First-principles data

r2SCAN run on hexagonal Co3Pd [P63/mmc] finished: cell volume per atom = 12 Å^3/atom
HSE06 run on monoclinic In3AsP2 [Cc] finished: cell volume per atom = 27 Å^3/atom
r2SCAN run on cubic PbHfO3 [Pm-3m] finished: cell volume per atom = 14 Å^3/atom; vs expt.: PbHfO3 (Pbam): volume 14.10 Å³/atom (100 K, diffraction)
r2SCAN run on DyMnAl [Imma] finished: cell volume per atom = 20 Å^3/atom
PBEsol run on Ni2Zn11 [I-43m] finished: cell volume per atom = 13 Å^3/atom; vs expt.: volume 13.65 Å³/atom (diffraction)
r2SCAN run on tetragonal Pr2CdSi2 [P4/mbm] finished: cell volume per atom = 24 Å^3/atom
r2SCAN run on hexagonal Sc2SbTe [P63/mmc] finished: cell volume per atom = 26 Å^3/atom
r2SCAN run on triclinic Y16NiW7O48 [P1] finished: cell volume per atom = 13 Å^3/atom
HSEsol run on tetragonal ordered Hg0.25Cd0.75Te [I-42m] finished: cell volume per atom = 34 Å^3/atom
r2SCAN+rVV10 run on tetragonal Hf2Sb3Te [P4mm] finished: cell volume per atom = 24 Å^3/atom
r2SCAN+rVV10 run on hexagonal Tl3BO3 [P63/m] finished: cell volume per atom = 19 Å^3/atom; vs expt.: volume 20.09 Å³/atom (diffraction)
r2SCAN run on monoclinic Li24CrNb7O32 [Cm] finished: cell volume per atom = 9 Å^3/atom